Task: estimate the r2SCAN result for CrAu3 in Pm-3m.
Answer: ΔE_f -0.06 eV atom⁻¹

Task: estimate the r2SCAN result for MoIr2 in Pnma.
Answer: spin polarization of the current (negative for minority spin) 0.00 %, lowest Drude plasma frequency in any crystal direction 3.31 eV, plasma frequency maximized over polarization directions 4.44 eV, ρλ product 18.0 10⁻¹⁶ Ω m², best-axis ρλ product 13.4 10⁻¹⁶ Ω m² and resistivity scaling figure of merit ρ_0 × λ (worst axis) 23.2 10⁻¹⁶ Ω m²

Task: estimate the HSE06 result for Ba24TaW6ReO48 in Fm-3m (spin-unpolarized).
Answer: computed energy band gap 3.62 eV

Q: What does r2SCAN give for Hf2In4Ga(1 1 0) surface in P4/mbm?
A: The surface energy γ is 1.19 J/m².

Task: estimate the the study of doping limits (r2SCAN, against HSE06's band edges) result for GaSnSbO6 in P42nm.
Answer: E_F − E_V at the p-type doping limit 2.26 eV and upper limit of the Fermi level under n-type doping, measured down from the CBM -0.28 eV

Q: What does r2SCAN give for TbPt2Be2 in I4/mmm?
A: The ΔE_f is -0.90 eV atom⁻¹.

Task: estimate the r2SCAN+rVV10 result for Ce2SeS in P4/mmm.
Answer: ΔE_f -2.22 eV atom⁻¹

Task: estimate the RPBE result for Zr4AlSi in I422 (remark: −0.49 eV and +0.17 eV on other faces).
Answer: DFT-RPBE adsorption energy of NH relative to that of NH2 -0.40 eV

Q: What does r2SCAN give for V6GeSi in Pm-3 (spin-unpolarized)?
A: The mass per unit volume is 6.48 g/cm³, the cohesive energy per atom is 5.02 eV atom⁻¹ and the electronic density of states at the Fermi level N(E_F) is 1.697 per eV per atom.

Q: What does G0W0 with spin-orbit coupling give for Tl3NbSe4 in I-43m?
A: The computed energy band gap is 2.69 eV.

Q: What does HSE06 give for rhombohedral BiAlO3?
A: The computed energy band gap is 4.11 eV.

Task: estimate the r2SCAN result for KCu2Ga3 in Cmcm.
Answer: computed energy band gap 0.00 eV

Task: estimate the r2SCAN result for Ba3Rh2Zn7 in I4/mmm.
Answer: bulk modulus B 44 GPa

Task: estimate the G0W0 from r2SCAN result for NaBi5Ta4O18 in Cm.
Answer: computed difference between the direct and fundamental G0W0 band gaps without excitonic effects 0.18 eV

Task: estimate the RPA, on RPBE's structures result for Sr2NiZn(0001) surface in R3m.
Answer: CO adsorption energy (RPA) -0.33 eV

Q: What does r2SCAN give for dilute-limit Bi incorporation in V3GaC in Cmcm?
A: The enthalpy of solution of Bi is 1.59 eV, the bismuth solution energy E_sol at saturation is 1.59 eV and the change in crystal volume on incorporating a single bismuth impurity is 9.5 Å^3.

Task: estimate the HSEsol result for CaPb7Al16Te32 in I422.
Answer: volume per atom 30.9 Å^3/atom

Q: What does r2SCAN+D4 give for Li2C2O2N8·4H2O in P-1?
A: The volume per atom is 8.9 Å^3/atom.

Task: estimate the r2SCAN+rVV10 result for BiSc3Te2 in Immm.
Answer: degree of elongation of the equilibrium particle shape 1.02, flatness of the Wulff polyhedron 1, weighted surface energy of the Wulff shape 0.55 J/m², ΔE_f (5 nm particle) -1.027 eV atom⁻¹ and Wulff shape sphericity Ψ 0.81

Q: What does r2SCAN+rVV10 give for Sn4TeS3 in Pm?
A: The mass per unit volume is 5.40 g/cm³, the formation energy ΔE_cp relative to the most competing phases is 33 meV per atom and the cohesive energy per atom is 3.60 eV atom⁻¹.

Task: estimate the PBE0 result for zircon-type NdCrO4.
Answer: volume per atom 14.3 Å^3/atom
In experiments on it, the volume is 13.99 Å³/atom (diffraction).

Q: What does r2SCAN give for CaMn2Bi2 in P-3m1?
A: The mass per unit volume is 6.69 g/cm³, the formation energy ΔE_cp relative to the most competing phases is -12 meV per atom and the cohesive energy per atom is 3.04 eV atom⁻¹.

Q: What does r2SCAN give for Cr3Al2C in P4132 (spin-unpolarized)?
A: The mass per unit volume is 5.52 g/cm³, the cohesive energy per atom is 4.16 eV atom⁻¹ and the electronic density of states at the Fermi level N(E_F) is 0.939 per eV per atom.

Task: estimate the HSE06 result for Ag2HgGeTe2S2 in Fmm2.
Answer: computed energy band gap 0.40 eV